First-principles data

Q: What does r²SCAN give for Co2FeB in Cmcm, orthorhombic?
A: The computed electronic band gap is 0.00 eV.

Task: estimate the DD-r²SCANH result for CaAl2O4 in P21/c.
Answer: computed electronic band gap 8.32 eV

Q: What does r²SCAN give for beryllium chromite (BeCr2O4) in Fd-3m, cubic?
A: The computed electronic band gap is 2.59 eV.

Q: What does r²SCAN give for In2Si in P2_1/m, monoclinic?
A: The computed electronic band gap is 0.00 eV.

Task: estimate the r²SCAN+rVV10 result for Re2BrCl7 in P2/c.
Answer: computed electronic band gap 1.38 eV

Task: estimate the HSE result for vanadium pentoxide (V2O5) in Imm2, orthorhombic.
Answer: computed electronic band gap 2.40 eV
Experimentally, V2O5 (layered bulk V2O5, Pmmn) has an optical gap of 2.35 eV (optical measurement from earlier literature).

Q: What does HSE give for Mn2Li2GeO5 in Cm, monoclinic?
A: The computed electronic band gap is 2.13 eV.

Q: What does HSE give for CrTaN2 in R-3m?
A: The computed electronic band gap is 0.00 eV.

Q: What does r²SCAN give for SnPtCo2 in I-4m2, tetragonal?
A: The computed electronic band gap is 0.00 eV.

Task: estimate the HSE result for CdK4Rb2P2Te in R-3m, rhombohedral.
Answer: computed electronic band gap 1.56 eV

Task: estimate the HSE result for MnLuAsTe in P4/nmm, tetragonal.
Answer: computed electronic band gap 0.00 eV

Task: estimate the HSE result for V2BaO2F8 in P-1, triclinic.
Answer: computed electronic band gap 5.65 eV

Q: What does r²SCAN give for La5As4H in I4/m, tetragonal?
A: The computed electronic band gap is 0.00 eV.

Q: What does r²SCAN+rVV10 give for HgGe2Bi2 in P1?
A: The computed electronic band gap is 0.00 eV.

Q: What does r²SCAN give for Mo3BN5 in P1, triclinic?
A: The computed electronic band gap is 0.00 eV.

Q: What does r²SCAN give for Li4Ba4MgB30 in P4/m?
A: The computed electronic band gap is 0.00 eV.

Task: estimate the HSE06+D3 result for In2Tl4Se5 in Pna2_1, orthorhombic.
Answer: computed electronic band gap 1.65 eV

Q: What does GW (G₀W₀@r²SCAN) give for Sc4SiS8 in F-43m, cubic?
A: The computed electronic band gap is 1.81 eV.

Q: What does r²SCAN give for Mo2Ta2C3 in I4/mmm, tetragonal?
A: The computed electronic band gap is 0.00 eV.

Q: What does r²SCAN give for Os3V5B12 in P-6m2, hexagonal?
A: The computed electronic band gap is 0.00 eV.

Q: What does r²SCAN give for A15 tantalum (without spin polarization)?
A: The computed electronic band gap is 0.00 eV.
In the lab, Ta (phase not stated) shows a band gap of 0 eV (a metal, no gap).

Task: estimate the r²SCAN result for In2CuSi2N5 in C2, monoclinic.
Answer: computed electronic band gap 1.05 eV

Task: estimate the HSE result for ZrFe5O8 in R3m, rhombohedral.
Answer: computed electronic band gap 1.83 eV

Task: estimate the HSE result for cryolite-type Na3CuF6 in P21/c.
Answer: computed electronic band gap 4.26 eV